Sb2Se3, sheet by HSE06@PBE => electron affinity (EA) 4.2 eV
Zr2TiSnS8, sheet by vdW-DF-C09 => electron affinity (EA) 5.6 eV
orthorhombic PbI2 [#64], sheet, 4 ML by rev-vdW-DF2 => electron affinity (EA) 4.1 eV
cinnabar CdTe, (10-10) surface plane, d_slab = 5.2 Å by DFT (PBE) => electron affinity (EA) 4.1 eV [experiment: CdTe (F-43m): electron affinity 4.28 eV]
vacancy-ordered double perovskite Cs2SnCl6 [Fm-3m], (111) surface, 17.9 Å film by HSE06@PBE => electron affinity (EA) 3.7 eV
CdZnS2 [P3m1], (11-20) surface, 3.9 Å film by DFT (PBEsol) => electron affinity (EA) 3.6 eV
rhombohedral Y2Se3 [#166], sheet, 2 ML by DFT-LDA => electron affinity (EA) 5.0 eV
orthorhombic GeSe2 [#43], (100) surface plane, d_slab = 6.9 Å by revTPSS => electron affinity (EA) 4.2 eV